According to PBEsol, TaVC2 [R3m] has a bulk modulus of 221 GPa.
According to PET-OMAD-S (machine-learned potential), TiAgAl2 [P4/mmm] has a bulk modulus of 108 GPa.
In experiments on SiO2 (P41212), the bulk modulus is 16.4 GPa (α-cristobalite, 298 K, adiabatic). At the PBEsol level, low cristobalite (SiO2) shows a bulk modulus of 14 GPa.
At the SevenNet-l3i5 (machine-learned potential) level, Nb2ZrTiN4 [P4mm] shows a bulk modulus of 234 GPa.
According to PET-OMAD-S (machine-learned potential), KNa3H4 [Pm-3m] has a bulk modulus of 19 GPa.
At the PBEsol level, HfNb3C4 [Pm-3m] shows a bulk modulus of 306 GPa.
At the PBEsol level, YScN2 [P4/mmm] shows a bulk modulus of 186 GPa.
Measurements on BN (F-43m) find a bulk modulus of 400 GPa (zinc blende, 300 K). According to PBE, BN [F-43m] has a bulk modulus of 374 GPa.
When NbV (alloy, Im-3m) is measured, the bulk modulus is 153.8 GPa (from elastic constants measured by in-situ neutron diffraction). At the PBEsol level, NbV [Pm-3m] shows a bulk modulus of 185 GPa.
According to PBEsol, BeHgS2 [R3m] has a bulk modulus of 70 GPa.
According to EAM (force field), PtCu2Al [Fm-3m] (remark: doubtful: the cell is unstable against strain in DFT) has a bulk modulus of 136 GPa.
As measured, TiAl3 (I4/mmm) has a bulk modulus of 97 GPa (ultrasonic pulse echo). At the PBEsol level, cubic TiAl3 shows a bulk modulus of 112 GPa.
At the PBEsol level, TiVC [R3m] shows a bulk modulus of 183 GPa.
According to PET-OMAD-S (machine-learned potential), Ag2CuIn [P-6m2] has a bulk modulus of 95 GPa.
When CdTe (F-43m) is measured, the bulk modulus is 42.4 GPa (zincblende). At the PBEsol level, CdTe shows a bulk modulus of 42 GPa.
According to PBEsol, TaMoN2 [P-6m2] has a bulk modulus of 365 GPa.
At the PBEsol level, CsRb3Br4 [Pm-3m] shows a bulk modulus of 13 GPa.
According to PET-OMAD-S (machine-learned potential), LiGaAl [P63/mmc] has a bulk modulus of 53 GPa.
At the PBE+D3(BJ) level, B2NP [Cm] (uniaxially strained by -1.5% along [010]) shows a bulk modulus of 198 GPa.
At the PBEsol level, K4Br3F [Pm-3m] shows a bulk modulus of 17 GPa.
At the PBEsol level, BaAlSiH [P3m1] (uniaxially strained by -1.6% along [0001]) shows a bulk modulus of 55 GPa.
At the PET-OMAD-S (machine-learned potential) level, Li2PdGa [F-43m] shows a bulk modulus of 73 GPa.
At the EAM (force field) level, TiWTaAl [F-43m] shows a bulk modulus of 156 GPa.
In the lab, Sr (Fm-3m) shows a bulk modulus of 12.4 GPa (quoted experiment). At the r2SCAN level, Sr [Fm-3m] shows a bulk modulus of 12 GPa.
In experiments on KI (Fm-3m), the bulk modulus is 12.3 GPa (single crystal, 298 K, from single-crystal elastic constants). According to PBEsol, NaCl-type KI has a bulk modulus of 13 GPa.
According to PBEsol, ZrTi3N2 [Amm2] has a bulk modulus of 208 GPa.
According to PBEsol, CdZnS2 [P-4m2] has a bulk modulus of 70 GPa.
At the PBEsol level, TaHfWC3 [I4mm] shows a bulk modulus of 328 GPa.
At the PET-OMAD-S (machine-learned potential) level, Na3YLu2S6 [C2/m] shows a bulk modulus of 43 GPa.
At the PBEsol level, wurtzite SiGe [P63mc] (biaxial ε∥ = +2.4%, (0001) plane) shows a bulk modulus of 67 GPa.
As measured, ScN (Fm-3m) has a bulk modulus of 221 GPa (powder, synchrotron XRD in a diamond anvil cell to 53.9 GPa). According to PBEsol, rock-salt ScN [Fm-3m] has a bulk modulus of 213 GPa.
At the PBEsol level, Si2N2O [Cmc21] (at 12 gigapascals) shows a bulk modulus of 102 GPa.